Simulation summary

| compound | symmetry | case | method | remark | result | experimental value |
|---|---|---|---|---|---|---|
| 27R-SiC | R3m, #160 | electrons in the conduction band | r2SCAN + SOC | - | S (600 K, doping 1e+18 cm⁻³) -562 uV/K; S (600 K, doping 1e+19 cm⁻³) -365 uV/K; S (600 K, doping 1e+20 cm⁻³) -173 uV/K; S (600 K, doping 1e+21 cm⁻³) -61 uV/K | - |
| Ag$_{2}$CdSnSe$_{3}$S | Cm, #8 | - | GW (G₀W₀@HSE06) | - | calculated E$_{g}$ 1.26 eV | - |
| GeH on BiOBr | - | - | HSE06 with a spin-orbit shift | - | calculated bandgap of BiOBr 3.008 eV; calculated bandgap of GeH 1.952 eV | - |
| LaPd$_{3}$Au$_{2}$ | P6/mmm, #191 | 197Au Mössbauer effect | r²SCAN | - | Au quadrupole splitting -3.22 mm/s; gold electric field gradient (V$_{zz}$) -30.3 ×10²¹ V/m²; η$_{Q}$(Au) 0.00 | - |
| CdSb | Pbca | - | optB86b-vdW | - | formation energy per atom -0.02 eV/atom | formation enthalpy -0.0746 eV/atom (298 K) |
| IrSbSe4 | C2/m | - | r2SCAN+rVV10 | - | iridium electric field gradient (V$_{zz}$) 6.51 ×10²¹ V/m²; η$_{Q}$(Ir) 0.55; magnitude of the Ir quadrupole coupling constant 128 MHz; Ir NQR frequency ν$_{NQR}$ (highest line) 67.4 MHz | - |
| MgGeF$_{4}$ | C2, #5 | - | r2SCAN+rVV10 | - | square root of the a-axis mean-square displacement of F at 298 K 0.138 angstrom; rms displacement of F along the b axis at 298 K 0.134 angstrom; F c-axis RMS displacement at 298 K 0.133 angstrom | - |
| ordered GeSe$_{0.5}$S$_{0.5}$ | Pmc2$_{1}$, #26 | vacant Se site | DD-RSH-CAM | - | (+2/0) defect level above the top of the valence band 0.52 eV; (+2/0) defect level below the bottom of the conduction band 0.99 eV | - |
| TaMo$_{3}$Fe$_{8}$ | P3m1, #156 | - | r2SCAN + SOC | - | m$_{L}$(Ta) with spins along the c direction 0.012 Bohr magnetons; Ta orbital magnetic moment (spin quantization axis along a) 0.012 Bohr magnetons | - |
| elpasolite Cs$_{2}$NaPuCl$_{6}$ | - | - | r2SCAN+rVV10 | - | magnetic polarization J 0.19 T | - |
| SrPtZnSi2 | I-4m2 | - | r²SCAN | - | η$_{Q}$(Si) 0.17 | - |
| HfNiRhIr | Pmmm, #47 | - | r²SCAN | - | iridium electric field gradient (V$_{zz}$) 10.2 ×10²¹ V/m²; η$_{Q}$(Ir) 0.96 | - |
| ErPtGe | Pnma | - | r²SCAN | - | platinum electric field gradient (V$_{zz}$) 15.1 ×10²¹ V/m²; η$_{Q}$(Pt) 0.20 | - |
| Ag4AuF5 | Immm | 197Au Mössbauer spectrum | r²SCAN | - | Au quadrupole splitting 1.24 mm/s; gold electric field gradient (V$_{zz}$) 11.7 ×10²¹ V/m²; η$_{Q}$(Au) 0.15 | - |
| CdS$_{2}$O$_{7}$ | P2$_{1}$/c, #14 | 300 K | r²SCAN | - | percentage contribution of four-phonon processes to the scattering of heat-carrying phonons 7; wave-like tunneling share of κ$_{L}$ in percent 26 | - |
| orthorhombic perovskite BaTiO$_{3}$ | - | Cl on the O site, at (0.5, 0.24, 0.27), Wyckoff 4e, for the growth condition that minimizes the defect's E$_{f}$ | r2SCAN with HSE06 band edges | further charges may be stable; By its imaginary polar vibration the perfect crystal would distort at 0 K, and these numbers are for the undistorted form | energy of formation for net charge +1 with the electron chemical potential at the VBM -1.22 eV; energy of formation for net charge 0 with the electron chemical potential at the VBM 2.25 eV | - |
| HgAsP | C2, #5 | - | r2SCAN+rVV10 | - | Hg-projected ⟨ω$_{ph}$⟩ 54 cm^-1; As-projected ⟨ω$_{ph}$⟩ 143 cm^-1; P-projected ⟨ω$_{ph}$⟩ 263 cm^-1 | - |
| Fe2Ni2Ir | C2/m | - | r²SCAN | - | η$_{Q}$(Fe) 0.24 | - |
| LaRuIrB2 | I-4m2 | - | r²SCAN | - | iridium electric field gradient (V$_{zz}$) 42.0 ×10²¹ V/m²; η$_{Q}$(Ir) 0.00; magnitude of the Ir quadrupole coupling constant 829 MHz; Ir NQR frequency ν$_{NQR}$ (highest line) 415 MHz | - |
| ceria (CeO2) | Fm-3m | - | GW (G₀W₀@r2SCAN) | - | calculated smallest direct gap 3.36 eV; calculated band gap in the presence of spin-orbit coupling 3.18 eV; calculated minimum direct band gap with spin-orbit coupling 3.29 eV | smallest direct gap 3.27 eV (cubic fluorite, powder, UV-vis absorption), band gap 3.2 eV (cubic) |
| ScMgIrPd | P4mm, #99 | - | r²SCAN | - | iridium electric field gradient (V$_{zz}$) -3.32 ×10²¹ V/m²; η$_{Q}$(Ir) 0.00; magnitude of the Ir quadrupole coupling constant 65.4 MHz; Ir NQR frequency ν$_{NQR}$ (highest line) 32.7 MHz | - |
| V$_{4}$MnRh$_{5}$ | P4/mmm, #123 | - | r2SCAN + SOC | - | magnetic anisotropy energy density -0.063 MJ/m³; anisotropy energy E$_{ani}$ -0.011 meV per magnetic atom | - |
| Ba5Ta4O15 | P-3m1 | Nd on Ba's site, site 2d at 1/3 2/3 0.21, in the growth that favours it most | r2SCAN with HSE06 band edges | further charges may be stable | defect formation energy at mid-gap -1.29 eV | - |
| NaPt$_{2}$Ga$_{2}$ | P4/mbm, #127 | - | r²SCAN | - | platinum electric field gradient (V$_{zz}$) -22.7 ×10²¹ V/m²; η$_{Q}$(Pt) 0.41 | - |
| SrEuBi$_{4}$ | Amm2, #38 | - | r2SCAN+U | - | Curie-Weiss temperature θ$_{CW}$ -27 K | - |
| CuSi$_{2}$P$_{3}$ | Imm2, #44 | - | r²SCAN | - | square root of the a-axis mean-square displacement of P at 298 K 0.079 angstrom; rms displacement of P along the b axis at 298 K 0.074 angstrom; P c-axis RMS displacement at 298 K 0.076 angstrom | - |
| RhPtSn2 | P-3m1 | - | r²SCAN | - | T$_{vis}$ of a 10 nm film 37 % | - |
| La$_{20}$Fe$_{8}$C$_{12}$Te$_{7}$ | Fm$\bar{3}$m, #225 | - | r²SCAN | - | formation energy per atom -0.78 eV/atom | - |
| SrCoNiSi$_{2}$ | I$\bar{4}$m2, #119 | - | r2SCAN + SOC | - | m$_{L}$(Co) with spins along the c direction 0.039 Bohr magnetons; Co orbital magnetic moment (spin quantization axis along a) 0.038 Bohr magnetons | - |
| Zr$_{3}$NiIrPdAl$_{3}$ | P$\bar{6}$, #174 | 193Ir Mössbauer effect | r²SCAN | - | Ir quadrupole splitting 7.50 mm/s; iridium electric field gradient (V$_{zz}$) 48.6 ×10²¹ V/m²; η$_{Q}$(Ir) 0.00 | - |
| La3AlO | Pm-3m | - | r2SCAN+rVV10 | - | CIELAB b* -1; chroma in the CIE L*a*b* colour space 5 | - |
| Fe$_{2}$NiPt$_{6}$ | Fmmm, #69 | - | r2SCAN + SOC | - | magnetic anisotropy energy density 2.19 MJ/m³; anisotropy energy E$_{ani}$ 0.58 meV per magnetic atom; μ₀H_a 6.1 T; hardness parameter κ 1.84; theoretical maximum energy product 161 kJ/m³ | - |